Computed values

TaCoBa2O6 (No. 139)
functional: r2SCAN+U
net spin moment: 0.0 Bohr magnetons per atom

Zn4RbAsP2 (No. 123)
functional: r2SCAN+rVV10
volumetric mass density: 4.82 g cm⁻³
formation energy with respect to competing phases: 11 meV per atom
cohesion energy: 2.60 eV per atom

CsAgTe2 (P4/nmm)
functional: r2SCAN+rVV10
average volume per atom: 35 Å³ per atom

HgTl2O2 (No. 12)
functional: r2SCAN+rVV10
compression modulus: 23 GPa

LuHfNbO6 (Cc)
functional: r2SCAN meta-GGA
average volume per atom: 12 Å³ per atom

Bi4IrBr2 (No. 87)
functional: DFT (PBE)
computed E_g: 0.0 eV

BeK5O3I (No. 46)
functional: r2SCAN meta-GGA
volumetric mass density: 2.49 g cm⁻³
formation energy with respect to competing phases: 43 meV per atom
cohesion energy: 3.45 eV per atom

Os2BaO6 (No. 225)
functional: r2SCAN meta-GGA
volumetric mass density: 8.65 g cm⁻³
formation energy with respect to competing phases: 136 meV per atom
cohesion energy: 5.49 eV per atom

CrCoCu2O4 (No. 164)
functional: r2SCAN+U
average volume per atom: 10 Å³ per atom

O3-potassium chromium disulfide
functional: r2SCAN meta-GGA
volumetric mass density: 3.16 g cm⁻³
formation energy with respect to competing phases: -59 meV per atom
cohesion energy: 3.82 eV per atom

aluminium chloride (AlCl3) (No. 12)
functional: r2SCAN+rVV10
volumetric mass density: 2.51 g cm⁻³
formation energy with respect to competing phases: -531 meV per atom
cohesion energy: 3.78 eV per atom
experiment: density 2.44 g/cm³ (D015), cohesive energy 1395.6 kJ/mol (298 K, standard enthalpy of atomisation)

AlGaCs2H4 (No. 26)
functional: r2SCAN meta-GGA
average volume per atom: 23 Å³ per atom

InPtLu (No. 216)
functional: r2SCAN meta-GGA
average volume per atom: 23 Å³ per atom

KCrC2O6 (No. 148)
functional: r2SCAN+U
heat of formation: -1.9 eV per atom

2H-tantalum ditelluride
functional: optB86b-vdW
average volume per atom: 26 Å³ per atom
experiment: TaTe2 (C2/m): volume 26.32 Å³/atom (diffraction)

RuMgYH6 (No. 216)
functional: r2SCAN meta-GGA
heat of formation: -0.5 eV per atom

VNiF6 (No. 148)
functional: r2SCAN+rVV10
volumetric mass density: 4.08 g cm⁻³
formation energy with respect to competing phases: -24 meV per atom
cohesion energy: 4.73 eV per atom

Zr4Hf5C (No. 194)
functional: r2SCAN meta-GGA
computed E_g: 0.0 eV

BiKCs2Br6 (No. 87), gap: HSE06, wavelength: 805, thickness: 500
functional: PBE with spin-orbit coupling, by independent particles and with the shift to HSE06's gap, where absorption reaches 1 per μm
photon energy at α = 1 × 10⁴ cm⁻¹ including spin-orbit coupling (SOC): 3.50 eV

TaCoTe (No. 166)
functional: r2SCAN+rVV10
volumetric mass density: 9.50 g cm⁻³
cohesion energy: 5.58 eV per atom

GaOHF2 (No. 1)
functional: r2SCAN+rVV10
heat of formation: -2.3 eV per atom

Be4Pt2Ce (No. 136)
functional: DFT (PBE)
volumetric mass density: 9.74 g cm⁻³
formation energy with respect to competing phases: 108 meV per atom
cohesion energy: 4.89 eV per atom
density of states at the Fermi level: 0.71 per eV per atom

UBa2S6 (No. 137)
functional: DFT (PBE)
heat of formation: -1.5 eV per atom

TaHfLuO6 (No. 44)
functional: r2SCAN meta-GGA
volumetric mass density: 10.73 g cm⁻³
formation energy with respect to competing phases: 162 meV per atom
cohesion energy: 7.42 eV per atom

BiLuF6 (No. 174)
functional: HSE06 hybrid DFT
computed E_g: 6.8 eV

TaAgS3 (No. 62)
functional: r2SCAN meta-GGA
net spin moment: 0.0 Bohr magnetons per atom

NbFePb2O6 (No. 38)
functional: r2SCAN+U
heat of formation: -2.0 eV per atom

Pb6C24ClF11 (P1)
functional: r2SCAN+rVV10
volumetric mass density: 5.26 g cm⁻³
formation energy with respect to competing phases: 39 meV per atom
cohesion energy: 6.15 eV per atom
density of states at the Fermi level: 0.00 per eV per atom

RbAuBr4 (P21/c), gap: HSE06, wavelength: 589, thickness: 500
functional: r2SCAN+rVV10 with independent particles and HSE06's gap, at long wavelengths
independent-particle refractive index in the long-wavelength limit: 2.15
zero-frequency birefringence at the independent-particle level: 0.261
experiment: RbAuBr4 (phase not stated): refractive index 2.02 (at 589 nm, middle principal value)

Pb3Br2ClF3 (Cmme), no spin
functional: r2SCAN meta-GGA
average volume per atom: 22 Å³ per atom

copper ferrite (CuFe2O4) (No. 160)
functional: r2SCAN meta-GGA
average volume per atom: 10 Å³ per atom

CaCs2Br4 (No. 55)
functional: r2SCAN+rVV10
average volume per atom: 40 Å³ per atom